{"compound": "AlSbO4", "space_group": "Pnc2", "method": "r²SCAN+rVV10", "calculated band gap [eV]": 2.90}
{"compound": "Sc2Hf5Nb3C10", "space_group": "P21/m", "method": "r²SCAN", "bulk modulus [GPa]": 248}
{"compound": "LaTe3", "space_group": "P21/m", "system": "(001)-oriented surface", "measured": "LaTe3 (Cmcm): work function 4.7 eV (film, 20 nm, (010) face, Kelvin probe force microscopy immediately after exfoliation)", "method": "vdW-DF-cx", "work function [eV]": 5.60}
{"compound": "Na3Ba4AgTe4F4", "space_group": "P-42m", "system": "(112)-oriented surface", "method": "r²SCAN+rVV10", "surface energy [J/m²]": 0.47}
{"compound": "Ti3Al6Ge", "space_group": "Cmmm", "system": "(131)-oriented surface", "method": "GGA-PBEsol", "work function [eV]": 4.23}
{"compound": "LiFeIr2", "space_group": "Fm-3m", "system": "(111)-oriented surface", "method": "r²SCAN", "work function [eV]": 3.80}
{"compound": "GaTi4Se8I", "space_group": "R3m", "method": "r²SCAN+rVV10", "remark": "the magnetic order is undecided", "largest atomic moment [μB]": 0.52, "magnetisation [T]": 0.05, "size of the spin polarisation at Fermi level [%]": 96, "lead of parallel spins over the best other order [meV per magnetic atom]": 0.0}
{"compound": "TaS", "space_group": "P-6m2", "system": "(0001)-oriented surface", "method": "r²SCAN", "surface energy [J/m²]": 0.59}
{"compound": "MgTe", "space_group": "P4/nmm", "measured": "MgTe (zincblende, F-43m): band gap 3.4 eV (direct, low temperature)", "method": "HSE", "calculated least direct gap [eV]": 2.58, "calculated band gap with spin-orbit coupling [eV]": 2.38}
{"compound": "CaMg2N2", "space_group": "P-3m1", "system": "(01-11) surface", "method": "r²SCAN+rVV10", "surface energy [J/m²]": 1.18}
{"compound": "Cs2SiSe3", "space_group": "C2/m", "method": "GGA-PBEsol", "mean surface energy of the equilibrium shape [J/m²]": 0.13, "share of the equilibrium shape on its main form of face [%]": 48, "flatness of the equilibrium shape": 1.23, "elongation of the equilibrium shape": 1.38, "sphericity of the equilibrium shape": 0.87, "formation energy of a 5 nm particle [eV per atom]": -0.965}
{"compound": "K2Ba2O3", "space_group": "R-3m", "method": "r²SCAN+rVV10", "magnetic moment [μB per atom]": 0.00}
{"compound": "TiTa2B6", "space_group": "P6/mmm", "method": "r²SCAN", "calculated band gap [eV]": 0.00}
{"compound": "TiSi2-type TiGe2", "method": "LDA", "bulk modulus [GPa]": 134}
{"compound": "LiNiSb", "space_group": "F-43m", "system": "(210)-oriented surface, spin polarisation off", "method": "r²SCAN+rVV10", "surface energy [J/m²]": 0.96}
{"compound": "ordered NiGe0.5Si1.5", "space_group": "R3m", "method": "r²SCAN", "magnetic moment [μB per atom]": 0.00}